DFT results

We ran DFT-PBEsol on thallium lead iodide (TlPbI$_{3}$) [Pm$\bar{3}$m] and found that its bulk modulus B is 18 GPa. When GeSe [Fm-3m] (on the lattice of SnSe) is calculated with MACE-MPA-0 (machine-learned potential), the bulk modulus B is 24 GPa. Measurements on unstrained GeSe (Pnma) find a bulk modulus of 37.9 GPa. We ran DFT (LDA) on Sc$_{4}$AsN$_{3}$ [Cm] and found that its bulk modulus B is 74 GPa. We ran PET-OMat-S (machine-learned potential) on MgCuPI [P4/mmm] and found that its bulk modulus B is 62 GPa. When Mg2SbI [R3m] is calculated with PBE+D3(BJ), the bulk modulus B is 23 GPa. When Nb2CPb [P63/mmc] is calculated with PET-OMat-S (machine-learned potential), the bulk modulus B is 131 GPa. We ran optB88-vdW on titanium trisulfide (TiS$_{3}$) [P2$_{1}$/m] and found that its bulk modulus B is 46 GPa. When Ca3ZrTi2O9 [P4/mmm] is calculated with rigid-ion Morse (force field), the bulk modulus B is 179 GPa. We ran DFT (LDA) on Cd$_{2}$Ge [Fm$\bar{3}$m] and found that its bulk modulus B is 64 GPa. When B4P2AsSb [Cm] is calculated with DFT-r2SCAN, the bulk modulus B is 140 GPa. When RbY$_{2}$CuS$_{4}$ [Cmcm] is calculated with PET-MAD-S 1.6 (machine-learned potential), the bulk modulus B is 57 GPa. When PbSO4 [Pmn21] is calculated with SevenNet-l3i5 (machine-learned potential), the bulk modulus B is 29 GPa. Experimentally, PbSO4 (Pnma) has a bulk modulus of 59 GPa (synchrotron X-ray diffraction in a diamond anvil cell).